First-principles data

- K3Ag3Bi2 in R-3m: r2SCAN-L computed smallest direct gap 1.230 eV
- Br6 Ge1 Na2 Sr1 in R3, no. 146, with the lattice vectors of Na₂SrSnBr₆: LDA computed band gap 3.55 eV
- Mo1 S1 Se3 Ti1 in P3m1, no. 156, under biaxial strain of +1.6% in the (0001) plane: r2SCAN+D3(BJ) lattice constant a 3.405 Å, lattice constant c 12.56 Å, density 5.438 g/cm³, mean distance to the nearest neighbour 2.511 Å, shortest distance from Se to its first shell of neighbours 2.547 Å, longest distance from Se to its first shell of neighbours 2.577 Å
- Hg3 Te4 Zn1 in Pm, no. 6, -2.4% axial strain in the [100] direction: r2SCAN (remark: doubtful: the gap is so narrow that the bands may be crossed or inverted) computed smallest direct gap 0.052 eV
- Ga2 La1 Lu1 Zr1 in I-4m2, no. 119, at a pressure of 2 GPa: r2SCAN density of states within about 0.2 eV of the Fermi level 0.963 states/eV per atom
- Ba4 Po3 Te1 in Pm-3m, no. 221: HSE06 longitudinal speed of sound in a polycrystal 2.890 km/s, transverse speed of sound in a polycrystal 1.655 km/s, elastic Debye temperature 153.2 K
- In3Ga2P2Sb3 in R3m, on the lattice of In3Al2P2Sb3: r2SCAN (remark: doubtful: differences from other cells or methods may come from unequal k-meshes, smearings or other settings; without LO-TO splitting) top optical phonon 346 cm⁻¹
- Mo1 N2 Si1 in P3m1, no. 156: PET-MAD-S 1.6 (machine-learned potential) shear modulus (Hill average) 194.9 GPa, Young's modulus (Hill average) 487.7 GPa, elastic constant C11 634.8 GPa, elastic constant C12 234.7 GPa, elastic constant C13 141.8 GPa, elastic constant C33 634.8 GPa
- Au4 Bi1 Ge4 Sb3 in P3m1, no. 156: rev-vdW-DF2 density of states within about 0.4 eV of the Fermi level 0.462 states/eV per atom
- Be1 Se6 Zn5 in P3m1, no. 156: r2SCAN volume 21.8 Å³ per atom
- O6 P2 Ra1 in P-31m, no. 162: HSE06 computed band gap 5.98 eV
- Se4 Ti1 Zr1 in P2/m, no. 10, -3% axial strain in the [010] direction: r2SCAN+D3(BJ) (remark: without LO-TO splitting) top optical phonon 298 cm⁻¹
- Pd1 Ti1 Zr1 in P4/nmm, no. 129: rev-vdW-DF2 density of states within about 0.2 eV of the Fermi level 0.848 states/eV per atom
- Mo1 S4 Te1 in P2/m, no. 10: LDA (remark: doubtful: it includes the strain energy of another functional's geometry) energy of formation -0.43 eV per atom
- orthorhombic LaGaO3 in Pnma, -0.75% biaxial strain in the (001) plane: r2SCAN volume 11.7 Å³ per atom [measured: unstrained LaGaO3 (Pnma): volume 11.78 Å³/atom (diffraction)]
- ZrTiNbN3 in Imm2: r2SCAN density of states within about 0.2 eV of the Fermi level 0.376 states/eV per atom, Drude plasma energy (mean over directions) 6.960 eV, resistivity times mean free path, ρλ (mean over directions) 7.678 10⁻¹⁶ Ω m²
- RhPdZnAl in P4mm, at 3 GPa: rSCAN volume 13.4 Å³ per atom
- Al1 N2 Sc1 in R3m, no. 160: PET-OMAD-S (machine-learned potential) (remark: without LO-TO splitting) top optical phonon 762 cm⁻¹
- Ba2 Pd3 in Immm, no. 71: r2SCAN volume 25.4 Å³ per atom
- S5 Se1 Sn3 in P3m1, no. 156: rVV10 (remark: doubtful: it relaxed to a cell whose proportions differ from the given one's by over 8%) energy of formation -0.21 eV per atom
- Ba3 Cl8 Sr1 in Pm-3m, no. 221: r2SCAN density 3.411 g/cm³, mean distance to the nearest neighbour 3.096 Å, lattice constant a 7.252 Å, mean distance from Sr to its 8 nearest neighbours 3.074 Å, mean distance from Ba to its 8 nearest neighbours 3.163 Å
- As1 Cs1 H2 in Amm2, no. 38: AFQMC cohesive energy 2.431 eV/atom
- Al1 As2 Ga3 P2 in Cm, no. 8: HSE06 computed band gap 2.06 eV
- TiFeIrGa in F-43m: PBEsol computed band gap 0.00 eV
- Cu1 Sn1 Te2 in R-3m, no. 166: PBEsol lowest optical phonon at the zone centre (negative if imaginary) 78.72 cm⁻¹, resistivity from phonons at 300 K (in the basal plane) 24.32 μΩ cm, resistivity from phonons at 300 K (along c) 21.31 μΩ cm, electron-phonon coupling constant λ 0.516, electrons' mean free path at 300 K 6.981 nm
- Mg3ZnSi2O8 in R-3m: PBEsol lowest optical phonon at the zone centre (negative if imaginary) 136.6 cm⁻¹, mean electronic relative permittivity 3.346, mean lattice thermal conductivity at 300 K 13.35 W/(m K), lattice thermal conductivity across the c axis at 300 K 12.76 W/(m K), lattice thermal conductivity along the c axis at 300 K 14.55 W/(m K), mean lattice thermal conductivity at 300 K with a single isotope of each element 13.67 W/(m K)
- Mo3 Nb4 Pt1 in Pmmm, no. 47, under biaxial strain of +4.5% in the (001) plane: LDA density of states within about 0.2 eV of the Fermi level 0.716 states/eV per atom, energy relative to the unstrained cell 64.01 meV/atom, mean in-plane stress, positive in tension 13.11 GPa
- ScGe2SbSeS4 in Cm: HSE06 density 3.953 g/cm³, mean distance to the nearest neighbour 2.461 Å, lattice constant a 12.47 Å, lattice constant b 5.460 Å, lattice constant c 8.739 Å, β of the conventional cell 132.8 °
- B3 N2 P1 in C222, no. 21, at a pressure of 3 GPa: LC-ωPBE computed band gap 7.49 eV
- ScRu2Si2 in I4/mmm: r2SCAN+rVV10 volume 15.6 Å³ per atom
- C1 Ge3 Sn2 V2 in Pmm2, no. 25: PBEsol+DMFT computed band gap 0.00 eV
- Pb1 Se1 Sn1 Te1 in Pmm2, no. 25: r2SCAN energy of formation -0.45 eV per atom